Simulation summary

crystal & symmetry & observed & functional & remark & formation enthalpy [eV/atom] \\
\hline
CeTi$_{2}$Ga$_{2}$Sb & P4mm & - & MACE-MPA-0 (machine-learned potential) & - & -0.3 \\
NbV$_{4}$GaSn$_{2}$ & I4/mcm & - & PBE & - & 0.0 \\
Y4As2Te3 & P-6m2 & - & r2SCAN & - & -1.2 \\
Sc3CuS3Te2 & P-62m & - & PBE & - & -1.0 \\
alpha-cristobalite SiO2 & P41212 & formation enthalpy = -3.138 eV/atom (298 K) & r2SCAN & doubtful: it includes the strain energy of another functional's geometry & -3.0 \\
V$_{9}$Zr & P$\bar{6}$m2 & - & PBEsol & - & 0.3 \\
YFe$_{4}$Sn$_{4}$Ge$_{2}$ & I$\bar{4}$2m & - & PBE & - & -0.2 \\
YVCoAu & Amm2 & - & SevenNet-0 (machine-learned potential) & - & 0.0 \\
ThCr$_{2}$Si$_{2}$ & I4/mmm & - & PET-OMat-S (machine-learned potential) & - & -0.4 \\
FeMn$_{2}$Pt & Pmmm & - & r2SCAN & not the ground state; doubtful: it includes the strain energy of another functional's geometry & 0.1 \\
ordered In$_{0.5}$Al$_{0.5}$N & R$\bar{3}$m & - & LDA & - & -0.9 \\
MgZnGe$_{2}$O$_{6}$ & R3 & - & MACE-MPA-0+D3(BJ) (machine-learned potential) & - & -2.1 \\